Relaxed structures from a DFT study of Bi on W's site in WS2 (P63/mmc)

They can include metastable forms and reference structures, such as a clean host or a free molecule. Learned potentials proposed many of the starting structures, and made any amorphous part.

A periodic cell (BiS76W37, atomic moments summing to 0.8 μB), relaxed in r2SCAN+rVV10:
114
Lattice="-11.0967 -8.2372 0 -12.6819 5.4914 0 -6.341 0 -12.4942" pbc="T T T"
S -17.463 -4.284 -10.983
S -28.308 -1.991 -10.979
S -9.61 -1.9 -10.952
S -8.161 0.773 -10.966
S -11.191 0.873 -10.952
S -15.762 3.593 -10.951
S -23.736 -4.587 -10.939
S -20.575 -4.595 -10.902
S -14.283 -4.587 -10.919
S -25.283 -1.865 -10.943
S -12.721 -1.858 -10.939
S -22.166 -1.834 -10.94
S -19.049 -1.706 -10.948
S -15.85 -1.744 -10.945
S -23.804 0.884 -10.937
S -14.268 0.91 -10.947
S -20.626 0.955 -10.938
S -17.449 0.961 -10.941
S -19.032 3.705 -10.9
Bi -17.382 -6.356 -9.367
W -14.152 -6.437 -9.37
W -25.308 -3.694 -9.371
W -22.164 -3.664 -9.371
W -12.703 -3.684 -9.371
W -19.034 -3.493 -9.37
W -15.824 -3.542 -9.37
W -11.159 -0.951 -9.371
W -8.071 -1.001 -9.371
W -23.742 -0.94 -9.371
W -20.624 -0.858 -9.371
W -14.274 -0.893 -9.371
W -17.447 -0.844 -9.371
W -22.24 1.806 -9.371
W -15.831 1.81 -9.371
W -12.708 1.82 -9.371
W -9.65 1.762 -9.37
W -19.035 1.865 -9.371
W -17.301 4.492 -9.371
S -15.624 -7.484 -7.76
S -20.576 -4.594 -7.839
S -14.282 -4.587 -7.821
S -11.121 -4.607 -7.805
S -17.463 -4.282 -7.756
S -25.282 -1.865 -7.798
S -12.721 -1.858 -7.802
S -9.61 -1.9 -7.79
S -22.166 -1.834 -7.802
S -19.05 -1.706 -7.794
S -15.849 -1.743 -7.796
S -8.163 0.771 -7.773
S -14.268 0.911 -7.795
S -11.192 0.873 -7.79
S -20.626 0.956 -7.804
S -17.45 0.961 -7.801
S -15.762 3.592 -7.791
S -19.032 3.705 -7.841
S -12.639 3.65 -7.802
S -17.436 -6.406 -4.695
S -14.261 -6.406 -4.684
S -11.095 -6.406 -4.675
S -22.192 -3.658 -4.682
S -19.024 -3.657 -4.687
S -15.848 -3.659 -4.687
S -12.679 -3.662 -4.681
S -9.513 -3.663 -4.68
S -20.61 -0.914 -4.68
S -17.437 -0.915 -4.685
S -14.265 -0.914 -4.683
S -11.097 -0.915 -4.683
S -7.928 -0.919 -4.688
S -4.753 -0.918 -4.687
S -19.024 1.831 -4.685
S -15.851 1.83 -4.683
S -12.682 1.833 -4.682
S -9.515 1.832 -4.688
S -14.265 4.579 -4.681
W -12.681 -7.322 -3.117
W -20.606 -4.576 -3.125
W -17.436 -4.575 -3.13
W -14.266 -4.576 -3.123
W -11.096 -4.575 -3.115
W -7.926 -4.575 -3.121
W -22.192 -1.83 -3.116
W -19.022 -1.829 -3.123
W -15.851 -1.83 -3.124
W -12.681 -1.83 -3.122
W -9.511 -1.83 -3.123
W -6.34 -1.83 -3.126
W -17.438 0.916 -3.124
W -14.266 0.916 -3.122
W -11.096 0.916 -3.123
W -7.926 0.915 -3.132
W -4.754 0.915 -3.13
W -15.851 3.661 -3.123
W -12.681 3.662 -3.121
S -14.272 -6.406 -1.563
S -11.096 -6.407 -1.552
S -22.189 -3.665 -1.56
S -19.02 -3.662 -1.565
S -15.853 -3.662 -1.565
S -12.685 -3.658 -1.56
S -9.508 -3.657 -1.559
S -6.34 -3.659 -1.562
S -20.604 -0.914 -1.559
S -17.436 -0.914 -1.563
S -14.268 -0.914 -1.563
S -11.096 -0.914 -1.562
S -7.924 -0.912 -1.567
S -4.756 -0.913 -1.566
S -15.853 1.83 -1.563
S -12.681 1.832 -1.561
S -9.508 1.829 -1.567
S -6.341 1.831 -1.572
S -14.268 4.574 -1.559

A periodic cell (BiS36W17, charge +1), relaxed in HSE06 with forces of up to 0.11 eV/Å left:
54
Lattice="9.5115 0 0 4.7557 8.2372 0 0 0 12.4942" pbc="T T T"
S 1.768 0.757 1.511
S 7.748 0.807 1.54
S 4.739 0.904 1.536
S 9.473 3.894 1.516
S 7.974 6.431 1.528
S 11.065 6.405 1.523
S 3.186 3.672 1.58
S 6.356 3.655 1.587
S 4.756 6.438 1.588
W 3.232 1.834 3.12
W 6.23 1.796 3.124
Bi 9.596 1.882 3.118
W 4.777 4.596 3.12
W 11.125 4.641 3.119
W 7.915 4.689 3.119
W 6.444 7.25 3.119
W 12.579 7.24 3.115
W 9.516 7.322 3.12
S 4.756 6.438 4.65
S 1.767 0.755 4.726
S 7.75 0.806 4.697
S 4.738 0.9 4.706
S 3.185 3.674 4.659
S 6.357 3.656 4.653
S 9.474 3.892 4.721
S 7.974 6.43 4.711
S 11.068 6.404 4.713
S 3.17 1.829 7.822
S 6.339 1.828 7.822
S 9.51 1.828 7.82
S 4.755 4.574 7.822
S 7.925 4.574 7.822
S 11.094 4.573 7.82
S 6.34 7.32 7.822
S 9.51 7.322 7.824
S 12.68 7.322 7.82
W 1.589 0.919 9.369
W 4.76 0.92 9.37
W 7.929 0.919 9.368
W 3.174 3.665 9.368
W 6.345 3.664 9.368
W 9.515 3.665 9.367
W 4.759 6.411 9.367
W 7.929 6.41 9.368
W 11.101 6.41 9.367
S 3.167 1.83 10.916
S 6.341 1.829 10.916
S 9.509 1.83 10.915
S 4.754 4.577 10.914
S 7.924 4.576 10.913
S 11.094 4.576 10.913
S 6.339 7.322 10.914
S 9.51 7.321 10.913
S 12.679 7.322 10.914

A periodic cell (BiS36W17, charge -1), relaxed in HSE06:
54
Lattice="9.5115 0 0 4.7557 8.2372 0 0 0 12.4942" pbc="T T T"
S 1.785 0.745 1.5
S 7.737 0.787 1.543
S 4.745 0.888 1.54
S 9.482 3.905 1.496
S 11.075 6.392 1.544
S 3.156 3.641 1.586
S 6.348 3.648 1.597
S 4.757 6.398 1.599
S 7.957 6.408 1.552
W 3.233 1.788 3.123
W 6.251 1.781 3.124
Bi 9.588 1.874 3.124
W 4.741 4.552 3.124
W 11.1 4.629 3.124
W 7.916 4.655 3.124
W 6.421 7.248 3.122
W 12.602 7.246 3.123
W 9.508 7.308 3.123
S 4.758 6.398 4.648
S 1.787 0.743 4.745
S 7.737 0.785 4.704
S 4.745 0.887 4.707
S 3.156 3.64 4.661
S 6.347 3.647 4.65
S 7.956 6.409 4.694
S 11.076 6.392 4.703
S 9.482 3.904 4.754
S 3.169 1.815 7.823
S 6.338 1.814 7.821
S 9.509 1.815 7.82
S 4.753 4.561 7.821
S 7.922 4.561 7.823
S 11.094 4.561 7.822
S 6.337 7.305 7.823
S 9.509 7.308 7.822
S 12.679 7.307 7.821
W 1.587 0.903 9.371
W 4.758 0.905 9.371
W 7.928 0.904 9.371
W 3.172 3.649 9.371
W 6.342 3.649 9.371
W 9.513 3.65 9.37
W 4.757 6.395 9.371
W 7.928 6.395 9.371
W 11.099 6.395 9.37
S 3.168 1.815 10.92
S 6.339 1.814 10.921
S 9.509 1.815 10.921
S 4.753 4.56 10.921
S 7.922 4.561 10.918
S 11.095 4.561 10.918
S 6.338 7.305 10.919
S 9.51 7.306 10.919
S 12.679 7.307 10.92

A periodic cell (BiS36W17, charge -2, net moment 1 μB), relaxed in HSE06 with forces of up to 0.10 eV/Å left:
54
Lattice="9.5115 0 0 4.7557 8.2372 0 0 0 12.4942" pbc="T T T"
S 1.778 0.759 1.487
S 7.721 0.776 1.494
S 4.751 0.887 1.539
S 9.489 3.899 1.471
S 11.074 6.397 1.546
S 3.148 3.638 1.589
S 6.336 3.649 1.594
S 4.753 6.395 1.599
S 7.943 6.399 1.565
W 3.234 1.785 3.124
W 6.25 1.795 3.124
Bi 9.528 1.858 3.128
W 4.732 4.551 3.124
W 7.905 4.628 3.124
W 11.095 4.628 3.125
W 12.606 7.243 3.125
W 6.4 7.255 3.124
W 9.507 7.308 3.124
S 4.752 0.885 4.709
S 3.148 3.638 4.66
S 6.337 3.649 4.654
S 4.753 6.394 4.651
S 7.943 6.399 4.684
S 11.074 6.396 4.702
S 1.782 0.756 4.763
S 7.72 0.774 4.757
S 9.489 3.899 4.78
S 3.17 1.814 7.822
S 6.34 1.813 7.82
S 9.51 1.815 7.82
S 4.754 4.561 7.82
S 7.923 4.56 7.822
S 11.096 4.56 7.821
S 6.338 7.304 7.822
S 9.51 7.307 7.821
S 12.681 7.306 7.82
W 1.589 0.903 9.37
W 4.759 0.904 9.372
W 7.93 0.903 9.37
W 3.174 3.648 9.371
W 6.343 3.648 9.37
W 9.515 3.649 9.371
W 4.758 6.394 9.371
W 7.928 6.394 9.37
W 11.101 6.395 9.37
S 3.169 1.813 10.921
S 6.341 1.813 10.921
S 9.511 1.814 10.921
S 4.755 4.559 10.921
S 7.922 4.559 10.918
S 11.097 4.561 10.919
S 6.339 7.305 10.92
S 9.511 7.304 10.92
S 12.68 7.306 10.921

A periodic cell (BiS36W17, charge -3), relaxed in HSE06:
54
Lattice="9.5115 0 0 4.7557 8.2372 0 0 0 12.4942" pbc="T T T"
S 1.787 0.791 1.45
S 7.718 0.793 1.43
S 4.765 0.901 1.52
S 9.507 3.902 1.453
S 11.09 6.427 1.531
S 3.153 3.651 1.578
S 6.345 3.666 1.579
S 4.762 6.404 1.583
S 7.94 6.418 1.562
W 3.249 1.796 3.111
W 6.256 1.812 3.109
Bi 9.502 1.823 3.109
W 4.741 4.563 3.111
W 7.917 4.633 3.109
W 11.103 4.654 3.11
W 6.383 7.281 3.113
W 9.52 7.33 3.111
W 12.63 7.258 3.113
S 3.153 3.652 4.644
S 6.347 3.666 4.639
S 4.762 6.402 4.643
S 4.768 0.9 4.701
S 7.941 6.416 4.66
S 11.09 6.423 4.692
S 1.789 0.79 4.772
S 7.72 0.792 4.791
S 9.507 3.897 4.767
S 3.172 1.83 7.804
S 6.342 1.828 7.802
S 9.512 1.832 7.801
S 4.756 4.577 7.8
S 7.926 4.575 7.805
S 11.097 4.576 7.803
S 6.338 7.32 7.805
S 9.511 7.323 7.803
S 12.684 7.324 7.801
W 1.59 0.919 9.353
W 4.762 0.919 9.356
W 7.933 0.92 9.354
W 3.177 3.665 9.354
W 6.343 3.662 9.353
W 9.517 3.665 9.355
W 4.758 6.409 9.356
W 7.929 6.41 9.354
W 11.103 6.411 9.353
S 3.171 1.829 10.906
S 6.344 1.829 10.908
S 9.513 1.83 10.908
S 4.758 4.575 10.909
S 7.923 4.574 10.903
S 11.099 4.577 10.904
S 6.34 7.321 10.905
S 9.513 7.32 10.905
S 12.682 7.322 10.906

A periodic cell (BiS36W17, charge -1, net moment 2 μB), relaxed in HSE06:
54
Lattice="9.5115 0 0 4.7557 8.2372 0 0 0 12.4942" pbc="T T T"
S 1.782 0.768 1.479
S 7.74 0.808 1.505
S 4.75 0.902 1.534
S 9.483 3.906 1.484
S 11.078 6.414 1.535
S 3.169 3.664 1.581
S 6.353 3.664 1.591
S 4.761 6.42 1.593
S 7.957 6.427 1.552
W 3.237 1.819 3.119
W 6.243 1.802 3.119
Bi 9.581 1.872 3.119
W 4.756 4.577 3.12
W 11.117 4.642 3.12
W 7.921 4.665 3.119
W 6.416 7.273 3.12
W 9.517 7.327 3.12
W 12.604 7.253 3.12
S 6.354 3.663 4.648
S 4.761 6.42 4.647
S 7.741 0.808 4.734
S 4.75 0.901 4.706
S 3.169 3.663 4.659
S 7.957 6.426 4.687
S 11.078 6.413 4.705
S 1.783 0.766 4.76
S 9.483 3.904 4.756
S 3.17 1.83 7.82
S 6.34 1.829 7.819
S 9.51 1.83 7.818
S 4.755 4.576 7.818
S 7.924 4.576 7.82
S 11.096 4.575 7.82
S 6.338 7.32 7.821
S 9.51 7.322 7.82
S 12.681 7.322 7.819
W 1.589 0.919 9.368
W 4.76 0.92 9.368
W 7.93 0.919 9.368
W 3.175 3.665 9.368
W 6.343 3.664 9.367
W 9.515 3.665 9.368
W 4.758 6.41 9.368
W 7.929 6.41 9.368
W 11.101 6.41 9.367
S 3.169 1.83 10.916
S 6.34 1.829 10.917
S 9.51 1.83 10.917
S 4.755 4.575 10.917
S 7.923 4.575 10.915
S 11.096 4.576 10.915
S 6.339 7.32 10.915
S 9.511 7.32 10.915
S 12.68 7.322 10.916

A periodic cell (BiS36W17, net moment 3 μB), relaxed in HSE06:
54
Lattice="9.5115 0 0 4.7557 8.2372 0 0 0 12.4942" pbc="T T T"
S 1.787 0.796 1.496
S 7.728 0.801 1.491
S 4.764 0.892 1.524
S 9.508 3.9 1.497
S 7.954 6.427 1.531
S 11.078 6.432 1.526
S 3.154 3.654 1.594
S 6.353 3.664 1.59
S 4.762 6.415 1.589
W 3.267 1.787 3.12
W 6.243 1.799 3.12
Bi 9.514 1.835 3.12
W 4.751 4.572 3.12
W 7.907 4.675 3.12
W 11.106 4.682 3.119
W 6.413 7.255 3.12
W 9.517 7.329 3.12
W 12.608 7.253 3.12
S 3.154 3.655 4.646
S 6.354 3.663 4.649
S 1.787 0.795 4.744
S 7.729 0.801 4.749
S 4.765 0.891 4.717
S 9.509 3.899 4.743
S 4.762 6.414 4.651
S 7.955 6.426 4.709
S 11.079 6.431 4.713
S 3.171 1.831 7.821
S 6.341 1.831 7.821
S 9.511 1.831 7.819
S 4.755 4.576 7.819
S 7.925 4.576 7.821
S 11.097 4.576 7.82
S 6.34 7.321 7.821
S 9.511 7.323 7.822
S 12.683 7.322 7.82
W 1.59 0.92 9.368
W 4.761 0.921 9.368
W 7.932 0.92 9.367
W 3.176 3.666 9.367
W 6.345 3.666 9.367
W 9.516 3.665 9.367
W 4.76 6.41 9.367
W 7.93 6.411 9.367
W 11.102 6.411 9.367
S 3.17 1.831 10.915
S 6.342 1.831 10.915
S 9.511 1.831 10.916
S 4.755 4.576 10.916
S 7.925 4.576 10.914
S 11.097 4.577 10.914
S 6.34 7.321 10.914
S 9.512 7.321 10.913
S 12.682 7.322 10.914

A periodic cell (BiS36W17, net moment 1 μB), relaxed in HSE06:
54
Lattice="9.5115 0 0 4.7557 8.2372 0 0 0 12.4942" pbc="T T T"
S 1.771 0.761 1.512
S 4.742 0.903 1.53
S 9.473 3.897 1.514
S 7.972 6.431 1.538
S 11.07 6.406 1.527
S 7.756 0.814 1.552
S 3.173 3.667 1.579
S 6.354 3.662 1.593
S 4.759 6.428 1.596
W 3.237 1.822 3.12
W 6.236 1.791 3.121
Bi 9.602 1.888 3.12
W 4.757 4.579 3.12
W 11.119 4.642 3.12
W 7.921 4.682 3.12
W 6.439 7.264 3.12
W 9.513 7.322 3.12
W 12.584 7.252 3.119
S 6.354 3.661 4.647
S 4.76 6.428 4.644
S 1.772 0.76 4.728
S 7.756 0.812 4.688
S 4.742 0.902 4.711
S 3.173 3.666 4.661
S 9.474 3.896 4.727
S 7.972 6.431 4.702
S 11.071 6.405 4.713
S 3.17 1.83 7.821
S 6.339 1.829 7.819
S 9.51 1.829 7.818
S 4.755 4.575 7.818
S 7.923 4.575 7.821
S 11.096 4.575 7.82
S 6.339 7.32 7.822
S 9.51 7.322 7.821
S 12.68 7.321 7.819
W 1.588 0.918 9.368
W 4.759 0.919 9.368
W 7.929 0.918 9.367
W 3.174 3.665 9.367
W 6.343 3.664 9.367
W 9.514 3.664 9.367
W 4.758 6.41 9.367
W 7.929 6.41 9.367
W 11.1 6.41 9.367
S 3.169 1.83 10.915
S 6.339 1.829 10.916
S 9.509 1.83 10.917
S 4.754 4.576 10.916
S 7.923 4.576 10.913
S 11.096 4.576 10.913
S 6.339 7.32 10.914
S 9.511 7.321 10.913
S 12.68 7.322 10.915

A periodic cell (BiS36W17, charge +1), relaxed in DD-RSH-CAM:
54
Lattice="9.5115 0 0 4.7557 8.2372 0 0 0 12.4942" pbc="T T T"
S 1.768 0.757 1.509
S 7.748 0.807 1.534
S 4.741 0.905 1.534
S 9.473 3.896 1.514
S 7.974 6.432 1.525
S 11.068 6.407 1.522
S 3.186 3.672 1.578
S 6.355 3.657 1.582
S 4.756 6.436 1.582
W 3.234 1.833 3.12
W 6.234 1.801 3.124
Bi 9.591 1.879 3.118
W 4.776 4.596 3.12
W 11.125 4.643 3.119
W 7.911 4.689 3.119
W 6.441 7.246 3.119
W 12.585 7.241 3.115
W 9.516 7.323 3.12
S 1.768 0.755 4.729
S 7.749 0.806 4.704
S 4.741 0.902 4.708
S 3.184 3.674 4.661
S 6.356 3.657 4.659
S 9.474 3.893 4.724
S 4.756 6.436 4.656
S 7.975 6.43 4.713
S 11.071 6.405 4.715
S 3.17 1.828 7.82
S 6.339 1.827 7.819
S 9.51 1.828 7.818
S 4.755 4.573 7.819
S 7.924 4.574 7.82
S 11.094 4.573 7.818
S 6.339 7.32 7.82
S 9.51 7.322 7.822
S 12.68 7.322 7.818
W 1.589 0.919 9.369
W 4.76 0.92 9.37
W 7.929 0.919 9.368
W 3.174 3.665 9.368
W 6.345 3.664 9.368
W 9.515 3.665 9.367
W 4.759 6.411 9.367
W 7.929 6.41 9.368
W 11.101 6.41 9.367
S 3.166 1.83 10.918
S 6.34 1.829 10.918
S 9.509 1.83 10.918
S 4.753 4.577 10.917
S 7.923 4.576 10.915
S 11.094 4.576 10.915
S 6.338 7.321 10.916
S 9.51 7.321 10.914
S 12.678 7.322 10.916

A periodic cell (BiS36W17, charge -1), relaxed in DD-RSH-CAM:
54
Lattice="9.5115 0 0 4.7557 8.2372 0 0 0 12.4942" pbc="T T T"
S 1.785 0.745 1.498
S 7.739 0.788 1.54
S 4.747 0.889 1.536
S 9.482 3.906 1.494
S 11.076 6.394 1.541
S 3.155 3.641 1.583
S 6.347 3.648 1.594
S 4.757 6.397 1.595
S 7.957 6.409 1.551
W 3.235 1.786 3.123
W 6.251 1.783 3.124
Bi 9.586 1.873 3.124
W 4.74 4.551 3.124
W 11.1 4.632 3.124
W 7.916 4.654 3.124
W 6.418 7.249 3.122
W 12.604 7.245 3.123
W 9.509 7.308 3.123
S 1.787 0.743 4.747
S 7.739 0.786 4.707
S 4.747 0.887 4.71
S 3.155 3.64 4.664
S 6.347 3.648 4.653
S 4.758 6.396 4.652
S 7.956 6.41 4.696
S 11.077 6.394 4.706
S 9.482 3.904 4.756
S 3.169 1.815 7.82
S 6.338 1.814 7.819
S 9.509 1.814 7.818
S 4.753 4.561 7.818
S 7.922 4.561 7.82
S 11.094 4.56 7.819
S 6.337 7.304 7.821
S 9.509 7.308 7.82
S 12.678 7.306 7.819
W 1.587 0.903 9.371
W 4.758 0.904 9.371
W 7.927 0.903 9.371
W 3.172 3.649 9.371
W 6.341 3.649 9.371
W 9.513 3.65 9.37
W 4.756 6.394 9.371
W 7.927 6.395 9.371
W 11.099 6.395 9.37
S 3.167 1.814 10.922
S 6.338 1.813 10.923
S 9.508 1.815 10.923
S 4.753 4.56 10.923
S 7.921 4.56 10.92
S 11.095 4.561 10.921
S 6.337 7.305 10.921
S 9.51 7.306 10.922
S 12.678 7.306 10.923

A periodic cell (BiS36W17, charge -2, net moment 1 μB), relaxed in DD-RSH-CAM:
54
Lattice="9.5115 0 0 4.7557 8.2372 0 0 0 12.4942" pbc="T T T"
S 1.779 0.759 1.484
S 7.721 0.777 1.49
S 4.752 0.887 1.535
S 9.489 3.901 1.471
S 11.075 6.4 1.543
S 3.147 3.637 1.587
S 6.337 3.65 1.592
S 4.753 6.393 1.597
S 7.943 6.401 1.563
W 3.235 1.782 3.124
W 6.249 1.794 3.124
Bi 9.527 1.854 3.128
W 4.731 4.549 3.124
W 7.907 4.63 3.124
W 11.094 4.632 3.125
W 12.607 7.242 3.125
W 6.399 7.256 3.124
W 9.508 7.309 3.124
S 4.753 0.885 4.713
S 3.147 3.637 4.662
S 6.337 3.649 4.656
S 4.754 6.393 4.653
S 7.944 6.401 4.685
S 11.075 6.399 4.706
S 1.783 0.756 4.765
S 7.72 0.774 4.76
S 9.489 3.9 4.781
S 3.17 1.814 7.819
S 6.339 1.813 7.818
S 9.51 1.814 7.817
S 4.754 4.561 7.817
S 7.923 4.56 7.819
S 11.095 4.56 7.819
S 6.337 7.304 7.82
S 9.509 7.307 7.818
S 12.68 7.306 7.817
W 1.589 0.903 9.37
W 4.759 0.904 9.372
W 7.93 0.903 9.37
W 3.174 3.648 9.371
W 6.342 3.648 9.37
W 9.514 3.649 9.371
W 4.758 6.394 9.371
W 7.928 6.394 9.37
W 11.101 6.395 9.37
S 3.169 1.813 10.923
S 6.34 1.813 10.924
S 9.51 1.814 10.924
S 4.754 4.559 10.925
S 7.922 4.559 10.921
S 11.097 4.56 10.921
S 6.339 7.304 10.922
S 9.511 7.304 10.923
S 12.68 7.306 10.923

A periodic cell (BiS36W17, charge -3), relaxed in DD-RSH-CAM:
54
Lattice="9.5115 0 0 4.7557 8.2372 0 0 0 12.4942" pbc="T T T"
S 1.789 0.79 1.447
S 7.716 0.792 1.426
S 9.508 3.904 1.45
S 4.766 0.901 1.517
S 11.09 6.428 1.527
S 3.152 3.651 1.575
S 6.346 3.666 1.578
S 4.763 6.405 1.582
S 7.941 6.419 1.559
W 3.25 1.794 3.111
W 6.255 1.81 3.108
Bi 9.502 1.823 3.109
W 4.74 4.563 3.111
W 7.919 4.635 3.109
W 11.101 4.657 3.11
W 6.386 7.282 3.113
W 9.52 7.33 3.111
W 12.628 7.259 3.113
S 3.152 3.651 4.646
S 6.348 3.666 4.639
S 4.762 6.403 4.644
S 4.769 0.9 4.704
S 7.942 6.417 4.663
S 11.09 6.424 4.696
S 1.791 0.789 4.775
S 7.718 0.791 4.795
S 9.508 3.898 4.769
S 3.172 1.829 7.802
S 6.341 1.828 7.8
S 9.512 1.832 7.798
S 4.756 4.577 7.797
S 7.925 4.575 7.803
S 11.097 4.576 7.801
S 6.337 7.319 7.803
S 9.511 7.323 7.8
S 12.683 7.324 7.798
W 1.589 0.919 9.353
W 4.762 0.919 9.356
W 7.933 0.92 9.354
W 3.177 3.665 9.354
W 6.343 3.662 9.353
W 9.516 3.664 9.356
W 4.758 6.408 9.356
W 7.929 6.41 9.354
W 11.103 6.412 9.353
S 3.171 1.829 10.909
S 6.344 1.828 10.911
S 9.513 1.829 10.911
S 4.758 4.574 10.912
S 7.922 4.574 10.906
S 11.099 4.577 10.906
S 6.34 7.321 10.907
S 9.513 7.319 10.909
S 12.681 7.322 10.909

A periodic cell (BiS36W17, charge -1, net moment 2 μB), relaxed in DD-RSH-CAM:
54
Lattice="9.5115 0 0 4.7557 8.2372 0 0 0 12.4942" pbc="T T T"
S 1.782 0.768 1.477
S 7.74 0.808 1.5
S 4.752 0.903 1.532
S 9.483 3.906 1.482
S 7.958 6.427 1.549
S 11.079 6.416 1.533
S 3.169 3.664 1.579
S 6.353 3.665 1.587
S 4.761 6.42 1.589
W 3.238 1.818 3.12
W 6.245 1.805 3.119
Bi 9.577 1.869 3.119
W 4.756 4.577 3.12
W 11.116 4.643 3.12
W 7.918 4.665 3.119
W 6.416 7.27 3.12
W 9.518 7.327 3.12
W 12.607 7.253 3.12
S 7.741 0.807 4.739
S 4.752 0.902 4.708
S 3.169 3.663 4.66
S 6.353 3.664 4.652
S 4.761 6.419 4.652
S 7.958 6.427 4.691
S 11.079 6.414 4.707
S 1.784 0.766 4.762
S 9.483 3.904 4.758
S 3.17 1.83 7.818
S 6.339 1.829 7.817
S 9.51 1.83 7.815
S 4.754 4.576 7.815
S 7.923 4.575 7.818
S 11.096 4.575 7.817
S 6.338 7.319 7.818
S 9.509 7.322 7.818
S 12.681 7.322 7.816
W 1.589 0.919 9.368
W 4.76 0.92 9.368
W 7.93 0.919 9.368
W 3.175 3.665 9.368
W 6.343 3.664 9.367
W 9.515 3.665 9.368
W 4.758 6.409 9.368
W 7.929 6.41 9.368
W 11.101 6.41 9.367
S 3.169 1.83 10.918
S 6.34 1.829 10.919
S 9.51 1.829 10.92
S 4.755 4.575 10.92
S 7.922 4.575 10.917
S 11.096 4.576 10.917
S 6.339 7.32 10.917
S 9.51 7.32 10.918
S 12.68 7.321 10.918

A periodic cell (BiS36W17, net moment 3 μB), relaxed in DD-RSH-CAM:
54
Lattice="9.5115 0 0 4.7557 8.2372 0 0 0 12.4942" pbc="T T T"
S 1.783 0.797 1.488
S 7.731 0.803 1.483
S 4.764 0.895 1.524
S 9.508 3.897 1.49
S 7.953 6.427 1.532
S 11.08 6.431 1.526
S 3.153 3.653 1.592
S 6.353 3.663 1.588
S 4.761 6.415 1.587
W 3.267 1.788 3.121
W 6.246 1.801 3.12
Bi 9.516 1.836 3.12
W 4.754 4.574 3.12
W 7.91 4.674 3.12
W 11.106 4.682 3.119
W 6.413 7.259 3.12
W 9.52 7.332 3.12
W 12.611 7.255 3.12
S 3.152 3.654 4.648
S 4.765 0.893 4.716
S 6.354 3.663 4.651
S 4.761 6.414 4.653
S 7.953 6.425 4.707
S 11.081 6.43 4.713
S 1.784 0.796 4.751
S 7.731 0.802 4.756
S 9.508 3.896 4.75
S 3.172 1.831 7.821
S 6.34 1.831 7.821
S 9.512 1.831 7.817
S 4.755 4.576 7.817
S 7.925 4.576 7.821
S 11.098 4.576 7.82
S 6.34 7.321 7.822
S 9.511 7.323 7.821
S 12.683 7.322 7.82
W 1.588 0.919 9.368
W 4.759 0.919 9.368
W 7.93 0.919 9.367
W 3.175 3.665 9.367
W 6.342 3.665 9.367
W 9.515 3.664 9.367
W 4.758 6.408 9.367
W 7.929 6.41 9.367
W 11.101 6.41 9.367
S 3.171 1.831 10.915
S 6.342 1.831 10.915
S 9.512 1.831 10.917
S 4.755 4.576 10.918
S 7.925 4.576 10.913
S 11.098 4.577 10.914
S 6.34 7.321 10.914
S 9.512 7.321 10.914
S 12.682 7.321 10.914

A periodic cell (BiS36W17, net moment 1 μB), relaxed in DD-RSH-CAM with forces of up to 0.16 eV/Å left:
54
Lattice="9.5115 0 0 4.7557 8.2372 0 0 0 12.4942" pbc="T T T"
S 1.767 0.776 1.517
S 7.747 0.808 1.541
S 4.745 0.904 1.53
S 9.485 3.885 1.521
S 7.972 6.43 1.534
S 11.072 6.408 1.526
S 3.176 3.669 1.578
S 6.353 3.663 1.588
S 4.761 6.429 1.592
W 3.238 1.824 3.12
W 6.238 1.799 3.121
Bi 9.57 1.87 3.12
W 4.76 4.583 3.12
W 11.118 4.645 3.12
W 7.922 4.677 3.12
W 12.589 7.249 3.119
W 6.439 7.266 3.12
W 9.514 7.322 3.12
S 4.761 6.429 4.649
S 1.769 0.774 4.723
S 7.748 0.807 4.699
S 4.745 0.903 4.71
S 3.176 3.669 4.662
S 6.353 3.663 4.652
S 9.486 3.883 4.72
S 7.972 6.43 4.706
S 11.073 6.407 4.714
S 3.17 1.829 7.82
S 6.34 1.828 7.818
S 9.51 1.829 7.817
S 4.755 4.575 7.817
S 7.924 4.575 7.82
S 11.096 4.575 7.819
S 6.339 7.32 7.821
S 9.511 7.322 7.82
S 12.68 7.322 7.818
W 1.588 0.919 9.368
W 4.76 0.919 9.368
W 7.929 0.919 9.367
W 3.174 3.665 9.367
W 6.343 3.664 9.367
W 9.515 3.664 9.367
W 4.758 6.41 9.367
W 7.929 6.41 9.367
W 11.101 6.411 9.367
S 3.169 1.83 10.916
S 6.34 1.829 10.917
S 9.51 1.83 10.918
S 4.754 4.575 10.917
S 7.924 4.576 10.914
S 11.096 4.576 10.914
S 6.339 7.32 10.914
S 9.511 7.322 10.915
S 12.68 7.322 10.916
